We ran LDA on hexagonal germanium(IV) oxide and found that its volume is 13 Å³ per atom. Experimentally, it has a volume of 13.53 Å³/atom (diffraction).